DFT results

Formula & Space group & System & Method & Remark & Result & expt. \\
\hline
TiMo8 & I4/mmm & neutral Mo vacancy (next to 6 Mo and 2 Ti), 27-atom cell, Ti-rich & r2SCAN+rVV10 & doubtful & energy of formation 3.70 eV & - \\
Ca2Ir4InGe3 & C222 & Co substituting for Ir (site 1 of 3), 1 in 12 & r2SCAN & - & substitution energy E_sub 1.04 eV & - \\
Y4PoTe3 & Pm-3m & - & HSE06 & - & formation energy from the elements -1.41 eV per atom & - \\
cubic SrTiO3 & Pm-3m & Y substituting for Ti, 1 in 8 & MS0 & doubtful & total spin moment m_s of the cell 0.017 μB; maximum local spin moment 0.001 μB & - \\
Zn2PAt & I-42d & - & PET-MAD-S 1.6 (machine-learned potential) & without LO-TO splitting & top zone-centre optical mode 390 cm-1 & - \\
InAl3P3As & Cm & - & GW (G0W0 from r2SCAN) & - & computed minimum direct band gap 2.437 eV & - \\
MgPtPdAl (110) surface & F-43m & 4.4 Å film & optB88-vdW & - & electron work function 4.06 eV & - \\
ScBiS3 (100) surface & P21/m & 18.3 Å film & PBEsol & - & electron affinity χ 5.89 eV & - \\
In2GaAlO6 & P1 & neutral V_{In} center (4-fold site), 30-atom cell & r2SCAN & - & mean outward relaxation of the nearest neighbours around the defect -0.112 Å; maximum host-atom displacement Δr_max 0.384 Å & - \\
Ti2Ru4PtAl3 & Cm & Ga_{Al} center (next to 3 Al, 8 Ru and 3 Ti), 1 in 9 & mBEEF & - & average DOS within approximately ±0.4 eV of the Fermi level 0.344 states/eV per atom & - \\
RhTe6Br3 & R-3c & Se_{Te} center, 4.17% Se & HSE06+D3(BJ) & - & computed largest eigenvalue gap in the neighborhood of the Fermi level 1.763 eV; computed energy separation between the highest filled and lowest empty states 1.763 eV & - \\
scheelite ScVO4 (001) surface & - & 13.2 Å film & HSE06 & - & computed minimum direct band gap 4.100 eV & bulk ScVO4 (I41/amd): optical gap 3.49 eV (77 K, lowest band of the luminescence excitation spectrum) \\
Ti3W4 (0001) surface & R-3m & 19.0 Å film & r2SCAN & - & average nearest-neighbour interatomic distance 2.658 Å; distance between the top and bottom atomic planes of the slab 17.68 Å; minimum interatomic distance 2.453 Å & - \\
Sc2TiNi3 & P63/mmc & - & PBEsol+DMFT & - & computed E_gap 0.00 eV & - \\
Cd2HgZn3Te6 & P31m & - & LDA & - & average volume per atom 30.6 Å³/atom & - \\
Hf3Ta2S2Se8 & Cm & neutral V_{Ta} center (next to 1 S and 5 Se), 30-atom cell & rev-vdW-DF2 & - & average DOS within approximately ±0.4 eV of the Fermi level 0.268 states/eV per atom & - \\